Computed values

Task: estimate the BLYP result for fct CoPt (-1.2% axial strain in the [110] direction).
Answer: magnetic moment 1.1 μB/atom
Measurements on unstrained CoPt (P4/mmm) find a net moment of 1.2 μB/atom.

Task: estimate the r²SCAN result for monoclinic SrTiF5 (space group C2/c) (pressure: 3 GPa).
Answer: magnetic moment 0.1 μB/atom

Task: estimate the DFT-LDA result for MnFeB2 (space group Amm2) (+1.5% biaxial strain in the (001) plane).
Answer: magnetic moment 0.8 μB/atom
As measured, unstrained MnFeB2 (alloy, Pnma) has a saturation moment per atom of 0.6816 μB (magnetometry).

Task: estimate the HSE result for tetragonal ScZrCoZn (space group P4mm) (strained +1.5% in shear between [001] and [100]).
Answer: magnetic moment 0.2 μB/atom

Q: What does optB86b-vdW give for Ni2GeO4 (space group Fd-3m) (+1% biaxial strain in the (001) plane)?
A: The magnetic moment is 0.6 μB/atom.

Q: What does r²SCAN+rVV10 give for cubic CrS2 (space group Pa-3)?
A: The magnetic moment is 0.7 μB/atom.

Task: estimate the r²SCAN result for rhombohedral Na2MoBr6 (space group R-3) (-4.5% axial strain in the [11-20] direction).
Answer: magnetic moment 0.2 μB/atom

Task: estimate the BLYP result for rhombohedral FeAuF6 (space group R-3) ((10-10) biaxial strain, ε = +0.8%).
Answer: magnetic moment 0.4 μB/atom

Task: estimate the rMS-RPBEl result for orthorhombic CuSiSO2 (space group Pmc2_1) (remark: doubtful: the k-mesh, or the interpolation on it, may be too coarse).
Answer: magnetic moment 0.1 μB/atom

Q: What does r²SCAN+rVV10 give for trigonal VSeTe (space group P3m1)?
A: The magnetic moment is 0.4 μB/atom.

Task: estimate the SCAN result for γ′-Ni4N (remark: doubtful: the cells may be in different spin or electronic states, so their differences needn't come from the stated change).
Answer: magnetic moment 0.4 μB/atom

Task: estimate the vdW-DF-cx+U result for trigonal Ba3CaFe2O9 (space group P-3m1) (remark: not the ground state).
Answer: magnetic moment 0.4 μB/atom